Simulation summary

## trigonal TaSi$_{4}$C$_{5}$ [P3m1, No. 156], $\mathrm{Sb_{Ta}}$, 1 in 4
DFT-PBEsol results
D(E) averaged from about 0.4 eV below to about 0.4 eV above E$_{F}$: 0.212 states/eV per atom

## rhombohedral Ni$_{2}$CuAl$_{4}$ [R3m, No. 160], $\mathrm{V_{Al}}^{×}$ (site 1 of 4), 28-atom cell
DFT-PBEsol results
D(E) averaged from about 0.4 eV below to about 0.4 eV above E$_{F}$: 0.515 states/eV per atom

## orthorhombic NiPd$_{5}$InSn [Amm2, No. 38]
OFR2 results
remark: doubtful: it includes the strain energy of another functional's geometry
ΔH$_{mix}$ relative to Ni$_{6}$InSn (P-6m2) and Pd$_{6}$InSn (P-6m2): 25.03 meV per atom

## monoclinic ordered PdTe$_{0.5}$Se$_{1.5}$ [Pc, No. 7], $\mathrm{V_{Pd}}^{×}$ (next to 4 Se and 2 Te), 24-atom cell
OFR2 results
D(E) averaged from about 0.4 eV below to about 0.4 eV above E$_{F}$: 0.585 states/eV per atom

## tetragonal SrCa$_{2}$Zn$_{2}$ [I4/mmm, No. 139]
r2SCAN+SOC results
D(E) averaged from about 0.2 eV below to about 0.2 eV above E$_{F}$: 0.905 states/eV per atom

## tetragonal Sc$_{2}$PdCu$_{2}$ [I4/mmm, No. 139]
r2SCAN+SOC results
D(E) averaged from about 0.2 eV below to about 0.2 eV above E$_{F}$: 0.411 states/eV per atom

## monoclinic MgTa$_{2}$O$_{6}$ [C2/m, No. 12]
DFT (r2SCAN) results
formation energy from the elements: -3.1 eV/atom

## monoclinic ordered ZrS$_{1.75}$Se$_{0.25}$ [Cm, No. 8], nanosheet, 1 layer
rVV10 results
valence band maximum below the vacuum level: 6.4 eV

## rhombohedral InSe, $\mathrm{Ir_{Se}}$ (site 1 of 2), 7.14% Ir
HSE06+D3(BJ) results
theoretical max. energy gap near E$_{F}$: 1.239 eV
theoretical gap between the highest occupied and lowest unoccupied levels: 0.000 eV
measured: undoped InSe (R3m): band gap 1.35 eV (at an unstated temperature, from exciton peaks in transmission)

## cubic perovskite BaNbO$_{3}$, $\mathrm{N_{O}}$, 1 in 24
hybrid DFT (HSE06) results
remark: doubtful
substitution energy: 2.2 eV

## hexagonal Nb$_{2}$CuZn$_{3}$ [P6$_{3}$/mmc, No. 194], $\mathrm{Li_{Zn}}$, 1 in 18
DFT (r2SCAN) results
substitution energy: 1.0 eV

## (100)-oriented orthorhombic Y$_{4}$ZnGa$_{3}$ surface [Imm2, No. 44], 9.9 Å film
DFT (r2SCAN) results
mean NN distance: 2.809 Å
slab thickness between the outermost nuclei: 8.126 Å
minimum distance between any two atoms: 2.540 Å

## orthorhombic ordered In$_{0.5}$Ga$_{0.5}$As [Cmmm, No. 65]
PET-OMat-S+D3(BJ) (machine-learned potential) results
average volume per atom: 27 Å³/atom

## monoclinic In$_{4}$Al$_{3}$As$_{2}$Sb$_{5}$ [Cm, No. 8], $\mathrm{Pb_{In}}$ (site 3 of 4), 1 in 12
AM05 results
remark: doubtful: it includes the strain energy of another functional's geometry
substitution energy: 1.0 eV

## SrAu2Zn2 [P4/nmm], (100) surface, 9.0 Å film
DFT-PBEsol results
electron work function: 3.6 eV

## tetragonal VMoRu [P4/nmm, No. 129]
DFT (r2SCAN) results
D(E) averaged from about 0.2 eV below to about 0.2 eV above E$_{F}$: 0.665 states/eV per atom